Simulation summary

crystal  symmetry  case  functional  result  experiment
Ti2FeAl  P4/mmm  -  PBE  maximum local magnetic moment 1.22 μB; μ_0M_s 0.00 T; magnitude of the spin polarisation of the Fermi-level density of states 0.0 %; ferromagnetic stabilization energy relative to the lowest competing magnetic order -1 meV per magnetic atom  -
CaAl2Si2  P-3m1, No. 164  non-spin-polarized  r²SCAN  incompressibility 67 GPa  -
Li4CaO3  R-3m, No. 166  -  r²SCAN  elastic shear modulus 75 GPa; elastic modulus (E) 179 GPa  -
TiMoB2  Pmc2_1, No. 26  -  r²SCAN  density 6.68 g/cm3; energy relative to the most stable decomposition products 7 meV/atom; cohesive energy E_c 6.53 eV atom⁻¹; density of states at the Fermi energy 0.16 per eV per atom  -
C40 TaSi2  -  -  PBE  E_f -0.5 eV atom⁻¹  formation enthalpy -27.9 kcal/mol (298 K)
NbSiSb  P4/nmm, No. 129  -  r²SCAN+rVV10  E_f -0.5 eV atom⁻¹  -
ErBrF2  P42/mnm  -  r²SCAN  density 5.46 g/cm3; energy relative to the most stable decomposition products 65 meV/atom  -
Ba3Cu2ZnAs3  P-62m, No. 189  -  PBE  E_f -0.8 eV atom⁻¹  -
H2SiO2  R-3m  -  r²SCAN  E_f -1.8 eV atom⁻¹  -
montroydite (HgO)  Pnma, No. 62  -  r²SCAN+rVV10  elastic shear modulus 16 GPa; elastic modulus (E) 43 GPa  -
Cs2PdI2Cl2  Cmce, No. 64  -  r²SCAN+rVV10  net magnetic moment μ 0.0 Bohr magnetons per atom  -
LiAc2TaO6  P2_1/c, No. 14  -  r²SCAN  density 9.10 g/cm3; energy relative to the most stable decomposition products -28 meV/atom; cohesive energy E_c 6.75 eV atom⁻¹  -
KAuTl4Se2  I4/mcm, No. 140  -  r²SCAN+rVV10  density 8.88 g/cm3; energy relative to the most stable decomposition products 61 meV/atom; cohesive energy E_c 2.88 eV atom⁻¹  -
Ba7O2(O2)5  I4/mmm  -  r²SCAN  E_f -2.2 eV atom⁻¹  -
YSe2  P4/nmm, No. 129  -  PBE  E_f -1.6 eV atom⁻¹  -
beta-ZrNCl  -  -  HSE06  calculated E_g^dir 3.17 eV  smallest direct gap 3.4 eV (at an unstated temperature, by optical absorption)
Cs2As4O7  C2, No. 5  -  r²SCAN  density 4.06 g/cm3; energy relative to the most stable decomposition products 41 meV/atom  -
Ra2BaMoO6  I4/m  -  r²SCAN  E_f -2.7 eV atom⁻¹  -
Li2Cu2GeO5  C2, No. 5  -  a test of r²SCAN's magnetic order (no splitting calculated)  mean altermagnetic spin-splitting energy calculated with the HSE06 hybrid functional 0.000 eV  -
Mg13TlPb5  P3m1, No. 156  -  PBEsol, at 300 K with vibrations  atomic volume at 300 K with phonon contributions (PBEsol) 26.40 Å³ per atom  -
P2S16  P1, No. 1  -  r²SCAN+D4  calculated band gap 2.3 eV  -
Na2Mn2As2O7(AsO4)  C2, No. 5  -  PBE+U  maximum local magnetic moment 3.92 μB; μ_0M_s 0.40 T; magnitude of the spin polarisation of the Fermi-level density of states 100 %; ferromagnetic stabilization energy relative to the lowest competing magnetic order 4 meV per magnetic atom  -
ordered FeSe0.5S1.5  Pc, No. 7  -  r²SCAN  volume per atom 14 Å³ per atom  -
MgAl2H8  P-3m1, No. 164  -  vdW-DF-cx  density 1.04 g/cm3; energy relative to the most stable decomposition products 55 meV/atom  density 1.1 g/cm³
Ba3SrTa2O9  P321, No. 150  -  r²SCAN  density 6.79 g/cm3; energy relative to the most stable decomposition products 75 meV/atom; cohesive energy E_c 6.49 eV atom⁻¹  -
Ba3SnO5  I4/mcm, No. 140  -  HSEsol  volume per atom 18 Å³ per atom  -
PbNi3O6  C2/m, No. 12  -  r²SCAN  maximum local magnetic moment 1.58 μB; μ_0M_s 0.00 T; ferromagnetic stabilization energy relative to the lowest competing magnetic order -12 meV per magnetic atom  -
TiSeS  P3m1, No. 156  -  HSE06+D3  calculated band gap 0.0 eV  -
BaNdV2O6  P4/mmm, No. 123  -  PBE  elastic shear modulus 96 GPa; elastic modulus (E) 244 GPa  -
C6O6N3I3  C2/c, No. 15  -  r²SCAN+D4  calculated E_g^dir 2.14 eV  -
Cu2IO6  C2/m, No. 12  -  r²SCAN  net magnetic moment μ 0.3 Bohr magnetons per atom  -
EuSi2O5  C2/c, No. 15  -  PBE  net magnetic moment μ 0.9 Bohr magnetons per atom  -